Simulation summary

Calculations on NbTi₂Hf₂N₅ (Cm, No. 8) with MACE-MPA-0 (machine-learned potential) (remark: without LO-TO splitting) yield a highest zone-center phonon of 554 cm-1. Calculations on In₃Au₂Pd (R3m, No. 160) with PET-MAD-S 1.6 (machine-learned potential) (remark: without LO-TO splitting) yield a highest zone-center phonon of 174 cm-1. With GFN1-xTB (tight binding), we obtain for fluorite-type CoSi2 (Fm-3m) (remark: without LO-TO splitting) a highest zone-center phonon of 337 cm-1. Calculations on Co2RuNi (Cmmm) with MACE-MPA-0 (machine-learned potential) (remark: without LO-TO splitting) yield a highest zone-center phonon of 223 cm-1. With r²SCAN, we obtain for cubic perovskite rubidium germanium bromide (remark: without LO-TO splitting) a highest zone-center phonon of 84 cm-1. Measurements on LiH (Fm-3m) find a highest zone-centre phonon of 592 cm⁻¹ (zone-centre TO phonon). Calculations on rock-salt lithium hydride with MACE-MPA-0 (machine-learned potential) (remark: without LO-TO splitting) yield a highest zone-center phonon of 666 cm-1. With PBE+D3(BJ), we obtain for HfSSe (P3m1, No. 156) (-0.75% uniaxial deformation along [1-100]) (remark: without LO-TO splitting) a highest zone-center phonon of 306 cm-1. With PET-MAD-S 1.6 (machine-learned potential), we obtain for Al₂LaGe₂ (P-3m1, No. 164) (remark: without LO-TO splitting) a highest zone-center phonon of 296 cm-1. With EAM (force field), we obtain for PbMg (Pmma, No. 51) (remark: doubtful: it relaxed to a cell whose proportions differ from the given one's by over 8%; without LO-TO splitting) a highest zone-center phonon of 188 cm-1. With PET-OMat-S (machine-learned potential), we obtain for In₂Pt (Fm-3m, No. 225) (remark: without LO-TO splitting) a highest zone-center phonon of 127 cm-1. With LDA, we obtain for a freestanding sheet of ZrTe₂ (zirconium ditelluride) (remark: without LO-TO splitting) a highest zone-center phonon of 219 cm-1. With PET-OMAD-S (machine-learned potential), we obtain for Al₃Ga₂In₂As₇ (I-4m2, No. 119) (remark: without LO-TO splitting) a highest zone-center phonon of 366 cm-1. Experimentally, unstrained BaTiO3 (P4mm) has a highest zone-centre phonon of 515 cm⁻¹ (single crystal, Raman). With GGA-PBEsol, we obtain for tetragonal BaTiO3 (P4mm) (+1% biaxial strain in the (001) plane, other dimensions held) (remark: without LO-TO splitting) a highest zone-center phonon of 522 cm-1. With GGA-PBEsol, we obtain for hcp rhodium (1.5 GPa) (remark: without LO-TO splitting) a highest zone-center phonon of 258 cm-1. Calculations on ZnSn₂CdO₄ (Pmm2, No. 25) with MACE-MPA-0 (machine-learned potential) (remark: doubtful: it relaxed to a cell whose proportions differ from the given one's by over 8%; without LO-TO splitting) yield a highest zone-center phonon of 515 cm-1. In experiments on MoSe2 (2H, P63/mmc), the highest zone-centre phonon is 353 cm⁻¹ (few layers, film, 2 layers, 300 K, confocal Raman). With GFN1-xTB (tight binding), we obtain for 3R-molybdenum diselenide (biaxial ε_∥ = +1.5%, (0001) plane) (remark: doubtful: it relaxed to a cell whose proportions differ from the given one's by over 8%; without LO-TO splitting) a highest zone-center phonon of 285 cm-1. Calculations on SbB₃O₆ (C2, No. 5) with SevenNet-l3i5 (machine-learned potential) (remark: without LO-TO splitting) yield a highest zone-center phonon of 1402 cm-1. With MACE-MPA-0 (machine-learned potential), we obtain for ordered W₀.₂₅Mo₀.₇₅O₂ (R-3, No. 148) (remark: without LO-TO splitting) a highest zone-center phonon of 623 cm-1. With PET-OMat-S+D3(BJ) (machine-learned potential), we obtain for ordered Sn₀.₁₂₅Si₀.₈₇₅C (P3m1, No. 156) (remark: without LO-TO splitting) a highest zone-center phonon of 920 cm-1. With SevenNet-0 (machine-learned potential), we obtain for a freestanding sheet of ZrSSe (remark: without LO-TO splitting) a highest zone-center phonon of 310 cm-1. With PET-OMAD-S+D3(BJ) (machine-learned potential), we obtain for 6H-CdI2 (P-3m1) (-3% biaxial strain in the (0001) plane) (remark: without LO-TO splitting) a highest zone-center phonon of 164 cm-1. With SevenNet-l3i5 (machine-learned potential), we obtain for NiCoMn₂ (P2/m, No. 10) (remark: without LO-TO splitting) a highest zone-center phonon of 385 cm-1. Calculations on ZnSnTe₂ (R-3m, No. 166) with RPBE (remark: without LO-TO splitting) yield a highest zone-center phonon of 140 cm-1. With SevenNet-0 (machine-learned potential), we obtain for Al₄RuNiIr₂ (Cmmm, No. 65) (remark: without LO-TO splitting) a highest zone-center phonon of 388 cm-1. With PET-OMat-S (machine-learned potential), we obtain for TiZrFeSrO₆ (F-43m, No. 216) (remark: without LO-TO splitting) a highest zone-center phonon of 855 cm-1. Experiment gives Ge (diamond, Fd-3m) a highest zone-centre phonon of 300.7 cm⁻¹ (single crystal, 298 K, Raman scattering). Calculations on 4H-Ge (P63/mmc) with GFN1-xTB (tight binding) (remark: without LO-TO splitting) yield a highest zone-center phonon of 228 cm-1. Calculations on In3As2Sb (P1) with PET-OMat-S+D3(BJ) (machine-learned potential) (remark: without LO-TO splitting) yield a highest zone-center phonon of 211 cm-1. With MACE-MPA-0 (machine-learned potential), we obtain for NbBiSr₂O₆ (P4/mmm, No. 123) (remark: without LO-TO splitting) a highest zone-center phonon of 681 cm-1. With CHGNet 0.3.0 (machine-learned potential), we obtain for B2 CoFe (Pm-3m) (-1% uniaxial strain along [110]) (remark: without LO-TO splitting) a highest zone-center phonon of 180 cm-1. With PET-MAD-S 1.6 (machine-learned potential), we obtain for L10 NiCu (+3% uniaxial deformation along [100]) (remark: without LO-TO splitting) a highest zone-center phonon of 289 cm-1. With PBE+D3(BJ), we obtain for WMoS4 (P-6m2) (-2% biaxial strain in the (0001) plane) (remark: without LO-TO splitting) a highest zone-center phonon of 475 cm-1. With MACE-MPA-0 (machine-learned potential), we obtain for CuBiSCl2 (Cmcm) (-1% uniaxial strain along [010]) (remark: without LO-TO splitting) a highest zone-center phonon of 328 cm-1.